When Ba2CuAgCd2S5 (space group Cm) (+2.25% biaxial strain in the (001) plane) is calculated with GW (G0W0 from r2SCAN), the calculated band gap is 1.76 eV.
We ran PBEsol on Mn2SnS4 (space group Cmmm) (+0.75% shear strain between [010] and [100]) and found that its calculated band gap is 0.00 eV.
When HgN2 (space group C2/m) is calculated with HSE06, the calculated band gap is 1.49 eV.
When Ti3Mo3AgCu (space group R3, #146) is calculated with HSE06, the calculated band gap is 0.00 eV.
When GeSn2S5Se (space group P3m1, #156) is calculated with HSE06+D3(BJ), the calculated band gap is 1.19 eV.
We ran LDA on GaS (space group R-3m, #166) (strained +2.25% in shear between [11-20] and [0001]) and found that its calculated band gap is 1.41 eV. Experimentally, GaS (3-layer polytype, R-3m) has a band gap of 2.55 eV (film, room-temperature photoluminescence).
When Ag3Y6Al2In (space group Immm, #71) (lattice parameters set to Mg3Y6Al2In values) is calculated with HSE12s, the calculated band gap is 0.00 eV.
When Na2BaSrP2 (space group P-4m2, #115) is calculated with PBEsol, the calculated band gap is 1.04 eV.